DFT results

MoZr2C3 [P3m1] by WC → ΔHf -0.01 eV per atom
RuRhAu2 [I-4m2] by SevenNet-0 (machine-learned potential) → ΔHf 0.35 eV per atom
In2GaAlSb4 [P3m1] by BEEF-vdW → ΔHf -0.10 eV per atom
CrPt5 [P-62m] by TM (remark: not the ground state) → ΔHf -0.08 eV per atom
Cu3Ti-type Cu3Sn by HSE → ΔHf -0.05 eV per atom [lab value: formation enthalpy -32.8 kJ/mol (orthorhombic Cu3Ti type)]
Mn3B4 [Immm] by HSE (remark: doubtful) → ΔHf -0.11 eV per atom [lab value: formation enthalpy -236.4 kJ/mol, or -0.35 eV/atom (orthorhombic, 298 K)]
Hf3Zr3C [P1] by PET-MAD-S 1.6 (machine-learned potential) → ΔHf -0.28 eV per atom
LaRhSi [P4/nmm] by r²SCAN → ΔHf -1.01 eV per atom
Ba2IrBiO6 [P-1] by GGA-PBEsol → ΔHf -1.80 eV per atom
Zn2Ga2O5 [R3m] by r²SCAN → ΔHf -1.84 eV per atom
MgZn4Se5 [I-4] by optB88-vdW (remark: doubtful: it includes the strain energy of another functional's geometry) → ΔHf -0.83 eV per atom
RbAsH2 [Imm2] by RPA@r2SCAN (remark: doubtful: it includes the strain energy of another functional's geometry) → ΔHf -0.27 eV per atom
TiNbRu2 [Fm-3m] by GGA-PBEsol → ΔHf -0.46 eV per atom
GaAl4Sb5 [I-4m2] by SCAN (remark: doubtful: it includes the strain energy of another functional's geometry) → ΔHf -0.20 eV per atom
zinc metagermanate (ZnGeO3) [Pmma] by HSE (remark: doubtful: it includes the strain energy of another functional's geometry) → ΔHf -1.58 eV per atom
Lu10CuAu [I4/mmm] by HSE → ΔHf -0.15 eV per atom
Mo5NbRh2 [P-4m2] by PET-OMAD-S (machine-learned potential) → ΔHf -0.05 eV per atom
pentalithium gallate (Li5GaO4) [P2/m] by TPSS → ΔHf -1.90 eV per atom
GeVTe3 [R-3] by rVV10 → ΔHf -0.13 eV per atom
In3GaN4 [R-3m] by GGA-PBEsol → ΔHf 0.13 eV per atom
NaLiIn2Te4 [I-4] by r²SCAN → ΔHf -0.76 eV per atom
SiO2 [Cc] by HSE (remark: doubtful: it includes the strain energy of another functional's geometry) → ΔHf -2.98 eV per atom [lab value: formation enthalpy -3.135 eV/atom (298.15 K, assessed thermochemical data)]
In3Al2As2P3 [Imm2] by vdW-DF3-opt1 → ΔHf -0.34 eV per atom
Zr3PdPt2Zn3In3 [Imm2] by r²SCAN → ΔHf -0.59 eV per atom
CdZn3S2Se2 [R3m] by r2SCAN+rVV10 → ΔHf -0.85 eV per atom
Nb2CoRh5 [I4/mmm] by PET-OMat-S (machine-learned potential) → ΔHf -0.44 eV per atom
Ba4Ca3ScSb4 [I-42m] by PET-OMat-S (machine-learned potential) → ΔHf -0.82 eV per atom
BaRu2Sb2 [I4/mmm] by PBEsol+SOC (remark: doubtful: it includes the strain energy of another functional's geometry) → ΔHf -0.40 eV per atom
Y2Rh3Cu [R-3m] by MACE-MPA-0 (machine-learned potential) → ΔHf -0.64 eV per atom
ScRh2Ni [P4/mmm] by r²SCAN → ΔHf -0.56 eV per atom
Mg3WAs3 [Cmcm] by r2SCAN+rVV10 (remark: doubtful: it includes the strain energy of another functional's geometry) → ΔHf -0.10 eV per atom
CdHgC4N4SeS3 [P1] by r²SCAN → ΔHf 0.13 eV per atom